Simulation summary

Task: estimate the DFT (PBEsol) result for ZrHf3Na2N6 (space group Cm, no. 8).
Answer: volume 12.5 Å³ per atom

Task: estimate the DFT-LDA result for Al4Pd5Zn (space group P4/mmm, no. 123) (in the MgPd5Al4 lattice).
Answer: density of states within about 0.2 eV of the Fermi level 0.338 states/eV per atom

Task: estimate the rSCAN result for Pt2Si2S3O3 (space group Cm, no. 8).
Answer: hole mass (harmonic mean over directions) 1.030 m_e

Task: estimate the DFT-LDA result for PtRuMoW (space group Pmmm, no. 47).
Answer: calculated band gap 0.00 eV

Task: estimate the rev-vdW-DF2 result for L12 Co3Ta.
Answer: volume 11.8 Å³ per atom
Experimentally, Co3Ta (Pm-3m) has a volume of 12.36 Å³/atom (diffraction).

Q: What does rev-vdW-DF2 give for AlGa2BSb4 (space group P3m1, no. 156) (-1% (0001) biaxial strain)?
A: The calculated band gap is 0.00 eV.

Q: What does PET-MAD-S 1.6 (machine-learned potential) give for InKO2 (space group P-3m1, no. 164)?
A: The elastic constant C44 is 24.56 GPa, the Poisson's ratio (Hill average) is 0.295, the longitudinal speed of sound in a polycrystal is 5.412 km/s, the transverse speed of sound in a polycrystal is 2.917 km/s and the elastic Debye temperature is 396.3 K.

Q: What does DFT (PBEsol) give for SnSrAg2Cl6 (space group R3, no. 146)?
A: The volume is 26.5 Å³ per atom.

Q: What does PBEsol+U give for BiCr2AgCl8 (space group I422, no. 97) (remark: not the ground state)?
A: The hole mass (harmonic mean over directions) is 2.183 m_e and the largest spin moment on one atom is 3.978 μB.

Task: estimate the r2SCAN meta-GGA result for CuAuIn4 (space group P4/mmm).
Answer: density of states within about 0.4 eV of the Fermi level 0.298 states/eV per atom and highest zone-centre vibration of the computed cell 161.7 cm⁻¹

Q: What does AM05 give for ZnSc2La (space group P4mm, no. 99)?
A: The volume is 24.2 Å³ per atom.

Task: estimate the HSE06 hybrid DFT result for AlPtRhTi (space group I-4m2, no. 119).
Answer: bulk modulus 220 GPa

Task: estimate the PET-MAD-S 1.6+D3(BJ) (machine-learned potential) result for Cs2SeN2 (space group R-3m, no. 166).
Answer: bulk modulus 15 GPa

Task: estimate the r2SCAN+D3(BJ)-ATM result for cesium peroxide (CsO) (space group Cmce, no. 64).
Answer: volume 25.9 Å³ per atom
When CsO (Immm) is measured, the volume is 26.11 Å³/atom (diffraction).

Task: estimate the r2SCAN+D4 result for AuCuBa2 (space group P63/mmc, no. 194) (under uniaxial strain of +1.5% in the [1-100] direction).
Answer: volume 38.0 Å³ per atom

Task: estimate the DFT (PBEsol) result for magnesium indium telluride (MgIn2Te4) (space group I4/m, no. 87) (remark: without LO-TO splitting).
Answer: highest zone-center phonon frequency 224 cm⁻¹

Task: estimate the optB88-vdW result for YSnN2 (space group R-3m).
Answer: volume 15.3 Å³ per atom

Task: estimate the HSE12+SOC result for LiAl2 (space group Fm-3m).
Answer: volume 17.4 Å³ per atom

Q: What does HSE06 hybrid DFT give for BiAgSrBa (space group F-43m, no. 216) (pressurized to 4 GPa)?
A: The volume is 31.7 Å³ per atom.

Task: estimate the HSE06 hybrid DFT result for ordered Sn0.375Ge0.25Si0.375 (space group P3m1, no. 156) (pressurized to 0.5 GPa).
Answer: volume 25.8 Å³ per atom

Task: estimate the DFT (PBEsol) result for KNaLi2S2 (space group P4mm).
Answer: volume 19.3 Å³ per atom

Task: estimate the PET-MAD-S 1.6+D3(BJ) (machine-learned potential) result for GaRhF6 (space group R-3).
Answer: volume 11.4 Å³ per atom

Q: What does HSE06 hybrid DFT give for Al2GaIn3N6 (space group P3m1, no. 156) (+2.4% equibiaxial strain in (0001), other strain components zero)?
A: The mean distance to the nearest neighbour is 1.999 Å, the shortest distance from In to its first shell of neighbours is 2.116 Å and the longest distance from In to its first shell of neighbours is 2.204 Å.

Q: What does PET-OMAD-S (machine-learned potential) give for AlZnBO4 (space group I-4, no. 82) (-0.8% (001) biaxial strain)?
A: The volume is 10.1 Å³ per atom.

Q: What does r2SCAN meta-GGA give for nickel(II) oxide (NiO) (space group P42/mmc, no. 131)?
A: The lowest optical phonon at the zone centre (negative if imaginary) is 219.8 cm⁻¹.

Task: estimate the r2SCAN meta-GGA result for zinc selenide (ZnSe) (under uniaxial strain of +3% in the [110] direction).
Answer: density 5.215 g/cm³, mean distance to the nearest neighbour 2.455 Å, shortest distance from Zn to its first shell of neighbours 2.455 Å, longest distance from Zn to its first shell of neighbours 2.472 Å and mean transverse strain -0.899 %
In experiments on unstrained ZnSe (F-43m), the density is 5.26 g/cm³ (300 K).

Q: What does r2SCAN meta-GGA give for Sr2Cu2Ga (space group Immm)?
A: The volume is 24.2 Å³ per atom.

Task: estimate the r2SCAN meta-GGA result for Cd3BeSe2Te2 (space group Cmm2, no. 35) (remark: doubtful).
Answer: hole mass (harmonic mean over directions) 0.577 m_e

Q: What does LAK give for lithium zinc phosphide (LiZnP) (space group P63mc, no. 186)?
A: The mean electron effective mass is 0.40 electron masses.

Task: estimate the HSE06 hybrid DFT result for ordered Ge0.5Si0.5C (space group R3m, no. 160) (pressurized to 5 GPa).
Answer: calculated band gap 1.07 eV

Task: estimate the DFT (PBEsol) result for Zn2Cd2MgO5 (space group Imm2, no. 44).
Answer: formation energy -1.50 eV per atom

Task: estimate the r2SCAN meta-GGA result for Mo4GeC2Sb (space group P-6m2).
Answer: volume 14.0 Å³ per atom